monoclinic Co(SCN)2 (cobalt thiocyanate) (space group C2/m) was studied in GW (G0W0 from r2SCAN), where its calculated smallest valence-to-conduction band separation at the same k-point equals 1.09 eV, its bandgap calculated with spin–orbit coupling (SOC) equals 1.06 eV, its spectral weight of the quasiparticle peak at the VBM equals 0.70 and its quasiparticle weight at the conduction band minimum equals 0.67. Experiment gives Co(SCN)2 (C2/m) a band gap of 3.2 eV (powder, diffuse reflectance). Within HSE06, rhombohedral MnSc2TiO6 (space group R3) is found to have a calculated smallest valence-to-conduction band separation at the same k-point of 3.70 eV. Within HSE06, monoclinic SrGeN2 (space group C2/c) is found to have a calculated smallest valence-to-conduction band separation at the same k-point of 3.67 eV and a bandgap calculated with spin–orbit coupling (SOC) of 3.63 eV. Within HSE06, monoclinic Cu2ZrTeSeS (space group C2/m) is found to have a calculated smallest valence-to-conduction band separation at the same k-point of 0.81 eV, a bandgap calculated with spin–orbit coupling (SOC) of 0.48 eV and a calculated minimum direct band gap with spin-orbit coupling of 0.77 eV. monoclinic MgGeSiO5 (space group C2/c) was studied in r2SCAN, where its calculated smallest valence-to-conduction band separation at the same k-point equals 4.81 eV. Within GW (G0W0 from r2SCAN), monoclinic CdSnAsP (space group Cc) is found to have a calculated smallest valence-to-conduction band separation at the same k-point of 0.64 eV, a spectral weight of the quasiparticle peak at the VBM of 0.73, a quasiparticle weight at the conduction band minimum of 0.75, a bandgap calculated with spin–orbit coupling (SOC) of 0.61 eV and a calculated minimum direct band gap with spin-orbit coupling of 0.61 eV. Within HSE06, CsRbCd2F6 (space group P4/mmm) is found to have a calculated smallest valence-to-conduction band separation at the same k-point of 6.85 eV and a bandgap calculated with spin–orbit coupling (SOC) of 5.32 eV. MgSO3 (space group P21/c) was studied in r2SCAN, where its calculated smallest valence-to-conduction band separation at the same k-point equals 5.34 eV. Within HSE06, BaTeF (space group C2/m) is found to have a calculated smallest valence-to-conduction band separation at the same k-point of 2.38 eV, a bandgap calculated with spin–orbit coupling (SOC) of 2.12 eV and a calculated minimum direct band gap with spin-orbit coupling of 2.27 eV. Within HSE06, monoclinic KNBr (space group C2/m) is found to have a calculated smallest valence-to-conduction band separation at the same k-point of 5.46 eV, a bandgap calculated with spin–orbit coupling (SOC) of 5.25 eV and a calculated minimum direct band gap with spin-orbit coupling of 5.37 eV. Within HSE06, trigonal RbK3(TeO3)2 (space group P-3) is found to have a calculated smallest valence-to-conduction band separation at the same k-point of 4.93 eV, a bandgap calculated with spin–orbit coupling (SOC) of 4.73 eV and a calculated minimum direct band gap with spin-orbit coupling of 4.92 eV. Within HSE06, Ho6WO12 (space group R-3) (remark: 4f levels left out) is found to have a calculated smallest valence-to-conduction band separation at the same k-point of 4.51 eV, a bandgap calculated with spin–orbit coupling (SOC) of 4.33 eV and a calculated minimum direct band gap with spin-orbit coupling of 4.39 eV. monoclinic BaLaBr5 (space group C2/c) was studied in HSE06, where its calculated smallest valence-to-conduction band separation at the same k-point equals 4.52 eV, its bandgap calculated with spin–orbit coupling (SOC) equals 4.35 eV and its calculated minimum direct band gap with spin-orbit coupling equals 4.43 eV. Within HSE06, orthorhombic Ba2TaN3 (space group Cmce) is found to have a calculated smallest valence-to-conduction band separation at the same k-point of 2.94 eV, a bandgap calculated with spin–orbit coupling (SOC) of 2.88 eV and a calculated minimum direct band gap with spin-orbit coupling of 2.93 eV. trigonal La2TeO6 (lanthanum orthotellurate) (space group P321) was studied in HSE06, where its calculated smallest valence-to-conduction band separation at the same k-point equals 4.73 eV, its bandgap calculated with spin–orbit coupling (SOC) equals 4.72 eV and its calculated minimum direct band gap with spin-orbit coupling equals 4.72 eV. When La2TeO6 (P212121) is measured, the optical gap is 4.3 eV (roughly, at an unstated temperature, from a diffuse-reflectance Tauc plot, on a powder) and the band gap is 4.3 eV (powder, diffuse reflectance). Within HSE06, tetragonal Ag2HgGeSe4 (space group I-42m) is found to have a calculated smallest valence-to-conduction band separation at the same k-point of 0.51 eV, a bandgap calculated with spin–orbit coupling (SOC) of 0.42 eV and a calculated minimum direct band gap with spin-orbit coupling of 0.42 eV.